DFT results

AM05 gives indium niobium oxide (InNbO4) [P2/c, #13] (+2% isotropic strain within the (001) plane) (remark: doubtful) a mean electron effective mass of 1.03 m_e.
r²SCAN+D3(BJ) predicts that C20H13Br2P [P-1, #2] (remark: doubtful: the cell isn't fully relaxed) has a hole mass (harmonic mean over directions) of 6.111 m_e.
HSE06+D3(BJ) predicts that CH7P7O4 [Pc, #7] (at p = 3 GPa) has a calculated smallest direct gap of 2.060 eV.
HSE06 predicts that cadmium lanthanum indium silicide (Cd2LaInSi) [I4mm, #107] has a density of states within about 0.2 eV of the Fermi level of 0.421 states/eV per atom.
GAM gives Ti2Pd5Cu [I4/mmm] a density of states within about 0.2 eV of the Fermi level of 1.126 states/eV per atom, a spin polarisation near the Fermi level of 81.52 % and a largest spin moment on one atom of 0.508 μB.
LDA predicts that Ge2SeTe [Pmn21] (-1.2% biaxial strain in the (010) plane) (remark: doubtful: the gap is so narrow that the bands may be inverted) has a mean electron effective mass of 0.35 m_e.
PET-OMat-S (machine-learned potential) gives Co3GeTe4 [I-42m, #121] a formation energy of 0.1 eV/atom.
BEEF-vdW predicts that yttrium manganese gallium germanide (Y2Mn2Ga2Ge) [C2/m, #12] (remark: doubtful: it includes the strain energy of another functional's geometry) has a formation energy of -0.3 eV/atom.
SCAN0 gives stannite Cu2CdSnS4 [I-42m, #121] (uniaxial strain ε = -0.5% along [110]) a calculated smallest direct gap of 2.037 eV. As measured, unstrained Cu2CdSnS4 (tetragonal, I-42m) has a band gap of 1.4 eV.
PET-OMat-S (machine-learned potential) gives strontium palladium boride (SrPd2B2) [Fddd, #70] a bulk modulus of 117 GPa.
LDA gives Ca2PdRh3Ge2P2 [C2] a density of states within about 0.2 eV of the Fermi level of 0.560 states/eV per atom.
SevenNet-l3i5 (machine-learned potential) predicts that Co2Pd2GeSi [P4mm] has a lowest optical phonon at the zone centre (negative if imaginary) of -62.49 cm⁻¹.
HSE06@PBE predicts that lead cadmium telluride (PbCdTe2) [P3m1, #156] has a calculated smallest direct gap of 1.913 eV.
BLYP predicts that Cd4Sn2S3Se3 [Cm, #8] has a calculated band gap of 0.0 eV.
HSE12 predicts that rubidium scandium telluride (RbScTe2) [R-3m, #166] has a mean electron effective mass of 0.55 m_e.
PBEsol predicts that YInOTe2 [P4/nmm, #129] (in the unit cell of YInOSe2) has a density of states within about 0.2 eV of the Fermi level of 0.391 states/eV per atom.
r²SCAN+D3(BJ) gives vanadium tin selenide (VSn3Se8) [P-3m1, #164] (-0.75% isotropic strain within the (0001) plane) a density of states within about 0.4 eV of the Fermi level of 0.283 states/eV per atom, a spin polarisation near the Fermi level of 68.77 % and a largest spin moment on one atom of 1.615 μB.
CAM-B3LYP gives Al2Ga2P3As [P3m1, #156] a calculated band gap of 4.9 eV.
PBEsol gives hafnium niobium carbide (Hf4NbC5) [I4/m, #87] a formation energy of -0.9 eV/atom.
LAK gives Sr4SiGeO8 [Cmmm] a mean electron effective mass of 0.44 m_e.
PET-OMAD-S (machine-learned potential) gives SrCaY4O8 [Amm2] (+2.4% biaxial strain in the (001) plane, other dimensions held) an energy relative to the unstrained cell of 13.39 meV/atom and a mean in-plane stress, positive in tension of 5.973 GPa.
PET-OMat-S (machine-learned potential) predicts that MgPdAu6 intermetallic [I4/mmm, #139] (-2.4% equibiaxial strain in (001), other strain components zero) has an energy relative to the unstrained cell of 18.09 meV/atom and a mean in-plane stress, positive in tension of -7.451 GPa.
MACE-MPA-0 (machine-learned potential) predicts that Ag2NiSiTe4 [I-42m] (remark: without LO-TO splitting) has a highest zone-center phonon frequency of 275 cm-1.
LDA gives CO2 [Pbcn, #60] (at p = 2 GPa) a volume of 11 Å³/atom. Experiment gives CO2 (Pa-3) at ambient pressure a volume of 14.82 Å³/atom (150 K, diffraction).
r²SCAN predicts that CsGeO6Br [P312, #149] (in the unit cell of CsGeO6I) has an elastic constant C44 of 14.54 GPa, a Poisson's ratio (Hill average) of 0.250, a longitudinal speed of sound in a polycrystal of 4.600 km/s, a transverse speed of sound in a polycrystal of 2.655 km/s and an elastic Debye temperature of 342.5 K.
AM05 predicts that thallium yttrium bismuth sulfide (Tl2YBiS4) [P2/m, #10] has a volume of 26 Å³/atom.
PBEsol predicts that Rh4AgCu intermetallic [Amm2, #38] has a volume of 14 Å³/atom.
GW (G0W0 from HSE06) predicts that KAg3CdC6N6 [P312] has a calculated band gap of 5.4 eV.
vdW-DF3-opt1 predicts that Ta3Ag2 intermetallic [I4/mmm, #139] has a density of states within about 0.2 eV of the Fermi level of 0.621 states/eV per atom.
PET-OMat-S (machine-learned potential) predicts that CsCoS2 [Immm] (remark: doubtful: it relaxed to a cell whose proportions differ from the given one's by over 8%) has a volume of 29 Å³/atom.
mBEEF predicts that TiMoSiC3 [P3m1, #156] has a density of states within about 0.4 eV of the Fermi level of 0.206 states/eV per atom.
r²SCAN gives RuCu4Al2 intermetallic [I4mm, #107] a volume of 13 Å³/atom.